Computed values

Q: What does PBE+U give for Li2FeV3O10 [#6]?
A: The volume is 13.1 Å³/atom.

Task: estimate the MACE-MPA-0 (machine-learned potential) result for zinc-blende CuCl [F-43m].
Answer: volume 20.0 Å³/atom
Experimentally, it has a volume of 19.90 Å³/atom (diffraction).

Q: What does DFT-LDA give for rock-salt barium sulphide?
A: The volume is 31.0 Å³/atom.
When BaS (Fm-3m) is measured, the volume is 32.58 Å³/atom (diffraction).

Task: estimate the DFT-LDA result for MnI2 [C2/m] (+1.2% uniaxial strain along [010]).
Answer: volume 31.0 Å³/atom

Task: estimate the SevenNet-0 (machine-learned potential) result for AuNiSe2 [#38].
Answer: volume 22.1 Å³/atom

Task: estimate the MACE-MPA-0 (machine-learned potential) result for Au9Ag2CuIn3 [#156] (at 4 GPa).
Answer: volume 20.1 Å³/atom

Q: What does SevenNet-l3i5 (machine-learned potential) give for Li2Cu2NCl [Immm] (+1% biaxial strain in the (010) plane)?
A: The volume is 16.2 Å³/atom.

Task: estimate the GGA-PBEsol result for W6Mo [#69] (-2% biaxial strain in the (010) plane).
Answer: volume 15.3 Å³/atom

Task: estimate the GGA-PBE result for SrZnSn2O6 [#123].
Answer: volume 13.4 Å³/atom

Q: What does r²SCAN give for ordered Hf0.25Zr0.75O2 [#1]?
A: The volume is 11.7 Å³/atom.

Task: estimate the DFT-LDA result for CdIn2SiO6 [#123].
Answer: volume 11.4 Å³/atom

Task: estimate the r²SCAN result for Mg3FeB8 [#65] (+0.5% biaxial strain in the (001) plane) (remark: doubtful).
Answer: volume 9.1 Å³/atom

Task: estimate the PBE+D3(BJ) result for RbNaHI [#99] (+2% uniaxial strain along [001]).
Answer: volume 33.3 Å³/atom

Q: What does SevenNet-0 (machine-learned potential) give for WCoNi2 [Pmmm] (remark: not the ground state)?
A: The volume is 12.1 Å³/atom.

Q: What does GGA-PBEsol give for CuGaCd [#47] (-0.75% biaxial strain in the (001) plane)?
A: The volume is 17.4 Å³/atom.

Task: estimate the DFT-LDA result for Ga7N2As5 [R3m].
Answer: volume 19.1 Å³/atom

Task: estimate the PET-MAD-S 1.6 (machine-learned potential) result for TaNbC2 [R-3m] (+1.5% biaxial strain in the (0001) plane).
Answer: volume 11.4 Å³/atom

Task: estimate the DFT-LDA result for Ge6SeTe5 [#8].
Answer: volume 25.4 Å³/atom

Task: estimate the PET-OMat-S (machine-learned potential) result for Fe5Ni [#12] (+2.4% uniaxial strain along [010]).
Answer: volume 11.6 Å³/atom

Task: estimate the PW91 result for ordered ZnS0.25Se0.75 [#160].
Answer: volume 23.1 Å³/atom

Task: estimate the PET-OMat-S+D3(BJ) (machine-learned potential) result for CuTe2I [#14] (remark: doubtful: it relaxed to a cell whose proportions differ from the given one's by over 8%).
Answer: volume 29.2 Å³/atom
In the lab, it shows a volume of 30.99 Å³/atom (diffraction).

Q: What does GGA-PBE give for ordered InGa0.5Al0.5O3 [#8]?
A: The volume is 12.2 Å³/atom.

Task: estimate the GGA-PBEsol result for cubic SrTiO3 [Pm-3m] (-0.8% uniaxial strain along [110]).
Answer: volume 11.7 Å³/atom
Measurements on unstrained SrTiO3 (Pm-3m) find a volume of 11.91 Å³/atom (diffraction).

Task: estimate the SevenNet-l3i5 (machine-learned potential) result for Ruddlesden–Popper Sr4V3O10 (+1% biaxial strain in the (001) plane).
Answer: volume 13.0 Å³/atom

Task: estimate the GGA-PBEsol result for BaSnZr2O6 [Pmm2] (-1% biaxial strain in the (001) plane).
Answer: volume 14.4 Å³/atom

Q: What does MACE-MPA-0 (machine-learned potential) give for ordered CuIn0.5Ga0.5O2 [#164]?
A: The volume is 12.9 Å³/atom.

Q: What does PET-OMAD-S (machine-learned potential) give for YNiC2 [#38]?
A: The volume is 11.9 Å³/atom.

Task: estimate the rev-vdW-DF2 result for BeAg2SiC2 [#187].
Answer: volume 12.8 Å³/atom

Task: estimate the GFN1-xTB (tight binding) result for CuPt-ordered InP0.5As0.5 (+2% biaxial strain in the (0001) plane).
Answer: volume 27.8 Å³/atom

Q: What does CHGNet 0.3.0 (machine-learned potential) give for B6P [R-3m] (-1% biaxial strain in the (10-10) plane)?
A: The volume is 8.7 Å³/atom.

Q: What does DFT-LDA give for SnWS2Se2 [#187]?
A: The volume is 20.1 Å³/atom.

Task: estimate the LAK result for rock-salt HfC [Fm-3m].
Answer: volume 12.7 Å³/atom